Calculated properties

BaMg2AgSi (I4mm) was studied in optPBE-vdW, where its calculated band gap equals 0.0 eV.
Within hybrid DFT (HSE06), SnSe2 (Pa-3) (remark: doubtful) is found to have a calculated band gap of 0.3 eV. Measurements on SnSe2 (CdI2 type (C6), P-3m1) find a band gap of 1.0 eV (indirect).
CsHgTlCl6 (P312) (uniaxial [11-20] strain of +3%) was studied in mBJ, where its calculated band gap equals 3.2 eV.
orthorhombic Cr2B (+2.4% equibiaxial strain in (001)) was studied in HSEsol, where its calculated band gap equals 0.0 eV. Measurements on unstrained Cr2B (Fddd) find a band gap of 0 eV (a metal, no gap).
BaPtSi3 (I4mm) was studied in hybrid DFT (HSE06), where its calculated band gap equals 0.0 eV. As measured, it has a band gap of 0 eV (BaNiSn3 type, a metal, no gap).
Within HISS, Ta6MoW4Ru (Imm2) is found to have a calculated band gap of 0.0 eV.
Mn4Ir3PtSn4 (P-43m) (collinear uudd ordering) was studied in hybrid DFT (HSE06), where its calculated band gap equals 0.0 eV.
Within DFT (PBEsol), MgFePdPt (Pmma) (Pmma ordering, 75% unlike pairs) is found to have a calculated band gap of 0.0 eV.